trigonal MgZnS2 (#156), ε_[1-100] = +3%, uniaxial / HSE06 / calculated electronic band gap: 3.52 eV
tetragonal Ba2TaSnO6 (#123), 4 GPa / HSE03 / calculated electronic band gap: 0.00 eV
rhombohedral BaB2PbO6 (#148) / r2SCAN+rVV10 / calculated electronic band gap: 2.58 eV
tetragonal V2Sn (#139), 6 GPa / HSE06 / calculated electronic band gap: 0.00 eV
MgHg3SeTe3 (R3m) / r2SCAN / calculated electronic band gap: 0.31 eV
tetragonal Sc4In2N (#139) / HSE06 / calculated electronic band gap: 0.00 eV
L12 CrPt3 (Pm-3m) / MS2 / calculated electronic band gap: 0.00 eV
tetragonal Ca3Cd2Al (#123) / SCAN / calculated electronic band gap: 0.00 eV
BaTiF6 (Cmme), on the lattice of BaZrF6 / N12-SX / calculated electronic band gap: 5.96 eV
CaAl2Se4 (I422) / HSE06 / calculated electronic band gap: 3.73 eV
AlAsO4 (I-4), +1% biaxial strain in the (001) plane / HSE06 / calculated electronic band gap: 6.48 eV
rhombohedral TiVMo2O6 (#146), +3.6% (0001) biaxial strain / r2SCAN / calculated electronic band gap: 0.00 eV
tetragonal CaRu2Sb2 (#139), keeping the LaRu2Sb2 lattice / HSE06 / calculated electronic band gap: 0.00 eV
hexagonal HfMoB4 (#191) / HSE06 / calculated electronic band gap: 0.00 eV
tetragonal CuTlTe2 (#122) / HISS (remark: doubtful) / calculated electronic band gap: 0.47 eV [expt.: CuTlTe2 (phase not stated): band gap 0.9 eV]
tetragonal PoGa2S4 (#87), +1.2% (001) biaxial strain / HSE06 / calculated electronic band gap: 2.55 eV
orthorhombic FeIn (#65) / HSE06 / calculated electronic band gap: 0.00 eV
rhombohedral Pb4CdSTe4 (#166) / HSE06 / calculated electronic band gap: 0.88 eV
monoclinic Ba2CaWO6 (barium calcium tungstate) (#12), ε_[001] = +1%, uniaxial / DD-r2SCANH / calculated electronic band gap: 5.28 eV [expt.: unstrained Ba2CaWO6 (I4/m): band gap 3.6 eV (powder, diffuse reflectance)]
tetragonal B3N2As (#119), +2.25% strain along [110], no Poisson relaxation / HSE06 / calculated electronic band gap: 1.83 eV
MoWO6 (P-1) / HISS / calculated electronic band gap: 3.52 eV
wurtzite CdTe (P63mc), +1.5% shear strain between [11-20] and [1-100] / LDA / calculated electronic band gap: 0.72 eV [expt.: CdTe (P63mc): band gap 1.47 eV (film, UV-Vis absorption)]
triclinic Pb2GeO4 (lead orthogermanate) (#1) / HSE06 / calculated electronic band gap: 2.68 eV
hexagonal Co3Si (#194), +2.4% strain along [0001], no Poisson relaxation / r2SCAN / calculated electronic band gap: 0.00 eV [expt.: unstrained Co3Si (phase not stated): band gap 0 eV (metallic, no gap)]
trigonal HfTiS4 (#164), +2.4% (0001) biaxial strain / HSE06+D3(BJ) / calculated electronic band gap: 1.13 eV
Mg2Y2CuAu3 (I4mm) / HSE06 / calculated electronic band gap: 0.00 eV
α-Al4SiC4 / rMGGAC / calculated electronic band gap: 1.70 eV [expt.: band gap 2.5 eV (hexagonal wurtzite-type Al4SiC4, phase modulated spectroscopic ellipsometry)]
triclinic ZrWSn2Se3S5 (#1) / HSE06 / calculated electronic band gap: 0.00 eV
BaSrO2 (P4/mmm) / HSE06 / calculated electronic band gap: 3.60 eV
Ba2CaV2O8 (R-3m) / r2SCAN / calculated electronic band gap: 4.20 eV
trigonal Mg2LuAs2 (#164) / PBEsol+SOC / calculated electronic band gap: 0.00 eV
tetragonal Ga2GeSe (#122), keeping the Ga2GeS lattice / DD-r2SCANH / calculated electronic band gap: 1.72 eV